Calculated properties

RuCo [R3̄m, rhombohedral] by SevenNet-l3i5 (machine-learned potential) (remark: not the ground state) => energy relative to the Pm structure 14.37 meV/atom
antiperovskite Cr₃GaN [Pm3̄m, cubic] by TPSS => density of states within about 0.2 eV of the Fermi level 1.010 states/eV per atom
GeS (germanium monosulfide) [R3m, rhombohedral] by DFT (LDA) => volume 18.7 Å³/atom; vs measured: GeS (Pnma): volume 20.48 Å³/atom (diffraction)
SnGeO4 [Cmmm], +4.5% uniaxial strain along [100] by rigid-ion Morse (force field) => volume 10.9 Å³/atom
Cs2HfPCl [P-6m2] by revTPSS (remark: doubtful: it includes the strain energy of another functional's geometry) => energy of formation -0.70 eV/atom
PdAuAgCd [R3̄m, rhombohedral], pressure: 5 GPa by DFT (PBE) => lattice constant a 4.585 Å, lattice constant c 22.48 Å, density 12.75 g/cm³, mean distance to the nearest neighbour 2.793 Å, mean distance from the Cd site to its 8 nearest neighbours 2.808 Å
ordered Cs₀.₅K₀.₅Cl [R3̄m, rhombohedral], +1% biaxial (0001) strain at constant perpendicular cell length by DFT (PBEsol) => calculated band gap 4.85 eV
ordered Ge₀.₂₅Si₀.₇₅ [R3m, rhombohedral], -2.4% isotropic strain within the (0001) plane by GW (G₀W₀@PBE) => calculated smallest direct gap 2.086 eV